DFT results

Within HSE12s, Co3Ag2Ni3 (P3m1) (remark: doubtful: the cell isn't fully relaxed) is found to have a near-Fermi-level density of states (DOS, window half-width ≈ 0.2 eV) of 0.312 states/eV per atom, a spin polarization P close to the Fermi level of -27.17 % and a maximum spin magnetic moment on a single atom of 2.511 μ_B.
TiWIrAl3 (Amm2) was studied in r²SCAN, where its near-Fermi-level density of states (DOS, window half-width ≈ 0.2 eV) equals 0.544 states/eV per atom, its direction-averaged Drude plasma frequency equals 3.180 eV and its bulk resistivity × MFP, directional mean equals 19.07 10⁻¹⁶ Ω m².
Within PBEsol+SOC, ScSbFe2O6 (R3) (remark: not the ground state) is found to have a near-Fermi-level density of states (DOS, window half-width ≈ 0.2 eV) of 0.649 states/eV per atom, a maximum spin magnetic moment on a single atom of 3.595 μ_B and a maximum absolute m_orb over all atomic sites of 0.097 μ_B.
MgCd2Se2Te (Cm) was studied in PBEsol, where its min. optical phonon freq. at Γ (imag. as negative) equals 39.36 cm⁻¹, its average κ_L at 300 K equals 4.237 W/(m K) and its mean κ_lat of the monoisotopic crystal at T = 300 K equals 4.300 W/(m K).
Within PBEsol, SnTaNbO6 (Cm) is found to have an enthalpy of formation of -2.4 eV per atom.
CdGa2SiO6 (P-3m1) was studied in LDA (remark: doubtful: it includes the strain energy of another functional's geometry), where its enthalpy of formation equals -1.9 eV per atom.
L12 PtCu3 was studied in LDA, where its volume per atom equals 12 Å³ per atom.
ZnSb2 (Pna21) was studied in PET-MAD-S 1.6 (machine-learned potential), where its enthalpy of formation equals -0.1 eV per atom.
Within PBEsol, V7Cu (Im-3m) is found to have a Poisson's ratio (Voigt–Reuss–Hill average) of 0.370, a longitudinal sound velocity v_l (polycrystalline) of 6.274 km/s, a transverse acoustic velocity v_T in polycrystalline form of 2.848 km/s and a Debye temperature from elastic constants of 409.8 K.
Within HSE06, Mg2HgZn2Te5 (R3m) is found to have a calculated smallest direct gap of 1.477 eV.
BaTe (Pm-3m) (at a pressure of 1.5 GPa) was studied in PBEsol, where its volume per atom equals 35 Å³ per atom. In experiments on BaTe (Fm-3m) at ambient pressure, the volume is 42.62 Å³/atom (diffraction).
Within PET-MAD-S 1.6 (machine-learned potential), Ca3Ag2Cu (Cmmm) is found to have a K_0 of 44 GPa.